Calculated properties

With r2SCAN+D4, we obtain for 2H-tungsten(IV) telluride [P6<sub>3</sub>/mmc] an average volume per atom of 25.9 Å³/atom.
With DFT-PBEsol, we obtain for AcHgTl [P6<sub>3</sub>mc] an average volume per atom of 29.5 Å³/atom.
With DFT-r2SCAN, we obtain for C49 hafnium digermanide an average volume per atom of 17.8 Å³/atom. When HfGe2 (Cmcm) is measured, the volume is 18.03 Å³/atom (diffraction).
With r2SCAN+rVV10, we obtain for AgHgIS [P2<sub>1</sub>2<sub>1</sub>2<sub>1</sub>] an average volume per atom of 28.9 Å³/atom. Experimentally, AgHgIS (Pmma) has a volume of 29.06 Å³/atom (diffraction).
With DFT-r2SCAN, we obtain for NbCoB2 [Pnma] an average volume per atom of 9.5 Å³/atom. As measured, it has a volume of 9.72 Å³/atom (diffraction).
Calculations on copper indium phosphorus selenide (CuInP<sub>2</sub>Se<sub>6</sub>) [R-3] with r2SCAN+rVV10 yield an average volume per atom of 24.1 Å³/atom.
With DFT-r2SCAN, we obtain for CuNi<sub>3</sub> [I4/mmm] an average volume per atom of 10.7 Å³/atom.
Calculations on PdSSe [P2<sub>1</sub>2<sub>1</sub>2<sub>1</sub>] with r2SCAN+rVV10 yield an average volume per atom of 20.6 Å³/atom.
With DFT-r2SCAN, we obtain for Hf2NbMn8Al [P3m1] an average volume per atom of 14.9 Å³/atom.
With DFT-PBEsol, we obtain for PtCuGa4 [P4/mmm] an average volume per atom of 16.6 Å³/atom.
Calculations on FeS<sub>6</sub>Ta<sub>3</sub> [P6<sub>3</sub>22] with rev-vdW-DF2 yield an average volume per atom of 16.3 Å³/atom.
With DFT-r2SCAN, we obtain for YPtIn4 [Cmcm] an average volume per atom of 23.0 Å³/atom.
With DFT-r2SCAN, we obtain for BBaKO<sub>8</sub>P<sub>2</sub> [Cc] an average volume per atom of 14.4 Å³/atom.
With r2SCAN+rVV10, we obtain for BiBO3 [P21/c] an average volume per atom of 12.8 Å³/atom. As measured, it has a volume of 13.07 Å³/atom (diffraction).
With DFT-r2SCAN, we obtain for Mg3ReN4 [Pmn21] an average volume per atom of 12.9 Å³/atom.
Calculations on Co5Ir [C2/m] with DFT-r2SCAN yield an average volume per atom of 11.6 Å³/atom.
With DFT-r2SCAN, we obtain for Pr4InGe3 (praseodymium indium germanide) [Pmm2] an average volume per atom of 27.2 Å³/atom.
With DFT-r2SCAN, we obtain for Nb<sub>4</sub>O<sub>15</sub>Sr<sub>5</sub> [P-3m1] an average volume per atom of 13.3 Å³/atom. As measured, Nb4O15Sr5 (P-3c1) has a volume of 13.30 Å³/atom (293 K, diffraction).
With DFT-r2SCAN, we obtain for IrLa<sub>3</sub>Sn [Pnma] an average volume per atom of 31.0 Å³/atom.
With DFT-r2SCAN, we obtain for Ga<sub>4</sub>Na [I4/mmm] an average volume per atom of 19.6 Å³/atom. Experimentally, it has a volume of 19.96 Å³/atom (diffraction).
Calculations on Au<sub>3</sub>GaIn<sub>2</sub> [Cmcm] with DFT-r2SCAN yield an average volume per atom of 20.1 Å³/atom.
Calculations on O<sub>6</sub>PdSrTe [P312] with DFT-r2SCAN yield an average volume per atom of 14.1 Å³/atom.
With r2SCAN+rVV10, we obtain for InSbTe3 [P2/m] an average volume per atom of 31.9 Å³/atom.
With DFT-r2SCAN, we obtain for gallium orthovanadate (GaVO<sub>4</sub>) [I-4] an average volume per atom of 19.4 Å³/atom.